First-principles data

Crystal & Space group & System & Functional & Remark & Result & experiment \\
\hline
Pd2CuIn & P4/mmm, tetragonal & - & HSE & - & density of states within about 0.2 eV of the Fermi energy 0.215 states/eV per atom; mean Fermi speed 7.686 10⁵ m/s & - \\
BeZnGeSiAs4 & I-4, tetragonal & - & MACE-MPA-0 (machine-learned potential) & - & formation enthalpy -0.18 eV per atom & - \\
MoSi4C5 & P3m1, trigonal & - & GGA-PBEsol & - & density of states within about 0.2 eV of the Fermi energy 0.170 states/eV per atom; G_H 127.8 GPa; Young's modulus (Voigt–Reuss–Hill average) 321.8 GPa; C11 431.7 GPa; C12 125.9 GPa; C13 100.1 GPa & - \\
TaIrSi & F-43m, cubic & - & mBJ & - & electron effective mass m* 0.27 m_e & - \\
Fr2AsCl5 & I4mm & +1.5% biaxial strain in the (001) plane, other dimensions held & HSE & - & computed bandgap energy 4.26 eV & - \\
LaCo2PbSi & I4mm, tetragonal & - & GGA-PBEsol & - & C33 113.8 GPa; C44 70.61 GPa; Voigt-Reuss-Hill Poisson ratio ν_VRH 0.284; longitudinal acoustic velocity (polycrystalline average) 4.399 km/s; transverse acoustic velocity v_T in polycrystalline form 2.417 km/s; Debye temperature from elastic constants 304.2 K & - \\
BeCu2SnS4 & I-42m, tetragonal & - & GGA-PBEsol & - & formation enthalpy -0.54 eV per atom & - \\
ordered Mn2RuAl1.5Ga1.5 & I4/mmm, tetragonal & - & LDA (VWN) & - & computed bandgap energy 0.00 eV & - \\
YHSeS & Pm & - & MACE-MPA-0+D3(BJ) (machine-learned potential) & - & average volume per atom 22.3 Å3/atom & - \\
Ca2NiPtN & P4/mmm & - & GGA-PBEsol & - & softest optical mode frequency at q = 0 (negative if unstable) 43.91 cm⁻¹; basal-plane ρ_e-ph at 300 K 44.93 μΩ-cm; c-axis ρ_e-ph at 300 K 2.272 μΩ-cm; λ_ep 0.089; electron MFP at 300 K 31.27 nm & - \\
HfNb2C3 & P-3m1 & - & MACE-MPA-0 (machine-learned potential) & without LO-TO splitting & maximum zone-center phonon frequency (no LO-TO splitting) 576 cm⁻¹ & - \\
KAsF6 & R-3, rhombohedral & - & r²SCAN & - & average volume per atom 13.8 Å3/atom & volume 14.17 Å³/atom (291 K, diffraction) \\
MoPt & Pmma & -2.4% biaxial strain in the (010) plane & MEAM (force field) & without LO-TO splitting & maximum zone-center phonon frequency (no LO-TO splitting) 395 cm⁻¹ & - \\
CrCdAlF6 & P312, trigonal & - & HSE & without LO-TO splitting & maximum zone-center phonon frequency (no LO-TO splitting) 503 cm⁻¹ & - \\
InAl5As3Sb3 & P3m1 & - & GGA-PBEsol & - & computed direct gap E_g,dir 0.334 eV & - \\
Li2AcAlSe3S & Cm, monoclinic & - & r²SCAN & - & total (electronic + ionic) dielectric constant 12.7 & - \\
SrReGe & P4/nmm, tetragonal & - & HSE & doubtful: it includes the strain energy of another functional's geometry & formation enthalpy -0.09 eV per atom & - \\
Hf6CNO & P312 & - & PET-OMAD-S (machine-learned potential) & - & average volume per atom 15.2 Å3/atom & - \\
tetragonal BiOCl & P4/nmm, tetragonal & - & BLYP+D3 & - & average volume per atom 20.3 Å3/atom & volume 18.52 Å³/atom (diffraction) \\
Zr2In & P6_3/mmc, hexagonal & - & r²SCAN & - & cell parameter a 5.061 angstrom; lattice constant c 6.051 angstrom; mass per unit volume 7.355 g/cm³; mean nearest-neighbor separation 2.957 angstrom; Zr–neighbour distance averaged over the 11 closest atoms 3.192 angstrom & - \\
CsRbH4As2 & Pm & - & GGA-PBEsol & - & average volume per atom 25.3 Å3/atom & - \\
SnZr3STe7 & P3m1, trigonal & (0001)-plane biaxial strain: -1.2% & DFT-LDA & - & density of states within about 0.4 eV of the Fermi energy 0.378 states/eV per atom & - \\
CuRh3 & P4/mmm, tetragonal & - & r²SCAN & - & ρ(300 K) 6.5 μΩ-cm & - \\
ordered Sn0.25Si0.75 & Cm, monoclinic & (001)-plane biaxial strain: -1.5% & HSE & - & computed direct gap E_g,dir 1.085 eV; strain energy 5.446 meV atom⁻¹; mean in-plane normal stress in the tension-positive convention -2.539 GPa & - \\
orthorhombic WSnO4 & - & +2.25% biaxial strain in (100), no Poisson relaxation & HSE & - & strain energy 8.198 meV atom⁻¹; mean in-plane normal stress in the tension-positive convention 4.037 GPa & - \\
CuAgCoBr4 & I-4, tetragonal & uniaxially strained by +1.5% along [110] & HSE & - & softest optical mode frequency at q = 0 (negative if unstable) 36.27 cm⁻¹ & - \\
Sn2TaSe4Te2 & C2/m, monoclinic & (001)-plane biaxial strain: -1% & MS-B86bl & - & computed bandgap energy 0.00 eV & - \\
BaAl2Se4 & Ama2, orthorhombic & - & MACE-MPA-0 (machine-learned potential) & - & average volume per atom 30.7 Å3/atom & - \\
Hg2AuCu & P4/mmm, tetragonal & - & r²SCAN & - & density of states within about 0.4 eV of the Fermi energy 0.283 states/eV per atom; highest Γ-point phonon frequency of the simulation cell 151.4 cm⁻¹ & - \\
AgNiP & F-43m, cubic & - & DFT-LDA & - & density of states within about 0.2 eV of the Fermi energy 0.667 states/eV per atom; mean Fermi speed 5.815 10⁵ m/s & - \\
AlBAsSb & Pmm2, orthorhombic & - & PET-MAD-S 1.6 (machine-learned potential) & - & average volume per atom 20.6 Å3/atom & - \\
SrNiF6 & R-3m, rhombohedral & (11-20)-plane biaxial strain: -4.5% & GGA-PBEsol & - & average volume per atom 11.6 Å3/atom & unstrained SrNiF6 (R-3m): volume 12.02 Å³/atom (diffraction) \\